Calculated properties

rhombohedral C3 Cr1 Hf1 Ta2 [R3m, no. 160] by MS0 → computed bandgap energy 0.0 eV
cubic Pd3 Se4 [Fd3̄m, no. 227] by BEEF-vdW → computed bandgap energy 0.0 eV
Ga2Te5 [Cmc21] by evGW@r2SCAN → computed bandgap energy 1.5 eV; vs experimental value: Ga2Te5 (I4/m): smallest direct gap 1.36 eV (film, optical absorption corrected for scattering)
Sc3Ni2Zn [P4/mmm] by r2SCAN-L → computed bandgap energy 0.0 eV
tetragonal As1 Fe1 Pd1 Pt4 [P4/mmm, no. 123], using the FePt₄PdP cell parameters by DFT-r2SCAN → computed bandgap energy 0.0 eV
monoclinic Ag3 Fr4 Na1 S4 [C2/m, no. 12], under an applied pressure of 4 GPa by DFT-HSE06 → computed bandgap energy 2.8 eV
Ag4CuAuNb2Te8 [I-4m2] by revPBE0 → computed bandgap energy 2.4 eV
tetragonal Au3 Nb5 [P4/mmm, no. 123] by DFT-HSE06 → computed bandgap energy 0.0 eV
monoclinic Ge2 Hf1 Si2 Ta3 [Pm, no. 6] by LAK → computed bandgap energy 0.0 eV
AlN [F-43m] by DFT-HSE06 → computed bandgap energy 4.6 eV; vs experimental value: band gap 5.34 eV (zinc blende, indirect)
trigonal S1 Se7 Ti2 V2 [P3m1, no. 156] by HSE06+D3(BJ) → computed bandgap energy 0.0 eV
Hf4Si2CP [P-3m1] by DFT-PBEsol → computed bandgap energy 0.0 eV
monoclinic Cs2 I6 Rb1 Tl3 [C2/m, no. 12], -3.6% (001) biaxial strain, out-of-plane dimension fixed by PBE0 → computed bandgap energy 4.5 eV
tetragonal Fe1 Sn4 [P4/mcc, no. 124], +1.5% (001) biaxial strain, out-of-plane dimension fixed by DFT-HSE06 → computed bandgap energy 0.0 eV
RuGe2 [P4/mmm], on the lattice of RuSi2 by DFT-HSE06 → computed bandgap energy 0.0 eV
monoclinic Co1 Ni8 Pt2 [C2/m, no. 12], under biaxial strain of -1% in the (010) plane by DFT-HSE06 → computed bandgap energy 0.0 eV
monoclinic Ge4 Hf3 Pd4 Zr1 [Pm, no. 6], under biaxial strain of -0.5% in the (001) plane by AM05 → computed bandgap energy 0.0 eV
zinc-blende CoN, under biaxial strain of +1% in the (110) plane by rSCAN → computed bandgap energy 0.0 eV
orthorhombic Al1 Ga2 In2 Sb5 [C222₁, no. 20], under biaxial strain of -0.5% in the (001) plane by SCAN0 → computed bandgap energy 1.2 eV
trigonal Cu2 La1 Ni2 Y1 [P3̄m1, no. 164] by DFT-HSE06 → computed bandgap energy 0.0 eV
monoclinic Ag1 Pd5 [C2/m, no. 12] by HISS → computed bandgap energy 0.0 eV
trigonal S4 Te2 Ti2 V1 [P3m1, no. 156] by optPBE-vdW → computed bandgap energy 0.0 eV
orthorhombic Cd4 Mg1 Te7 Zn2 [Imm2, no. 44] by WC → computed bandgap energy 0.9 eV
triclinic C₇H₃ClN₂O₂ [P1̄, no. 2], under an applied pressure of 1.5 GPa by r2SCAN+D3(BJ) → computed bandgap energy 2.8 eV
hexagonal Ge1 Te1 [P6₃/mmc, no. 194] by HSE12s → computed bandgap energy 0.0 eV; vs experimental value: Ge1 Te1 (amorphous): optical gap 0.5 eV (300 K, photon energy where absorption coefficient is 100 cm-1, optical absorption)
orthorhombic Mo1 Nb2 O8 [Cmm2, no. 35] by Hartree-Fock → computed bandgap energy 10.5 eV
tetragonal Al1 O6 Si1 Ta1 [P4₂nm, no. 102] by DD-r2SCANH → computed bandgap energy 4.9 eV
Ta2MoAl7Co [Cm] by DFT-HSE06 → computed bandgap energy 0.0 eV
monoclinic Cd3 S2 Sn3 Te4 [Pm, no. 6] by DFT-r2SCAN → computed bandgap energy 0.0 eV
monoclinic O6 Te1 W1 [P2/m, no. 10] by WC → computed bandgap energy 1.1 eV
trigonal As1 Ca1 Cd2 Sb1 [P3m1, no. 156], using the CaMg₂AsSb cell parameters by optPBE-vdW (remark: doubtful: the gap is so narrow that the bands may be crossed or inverted) → computed bandgap energy 0.1 eV
Cu2O [Fd-3m] by optB88-vdW → computed bandgap energy 1.1 eV; vs experimental value: Cu2O (cuprite, Pn-3m): band gap 2.0 eV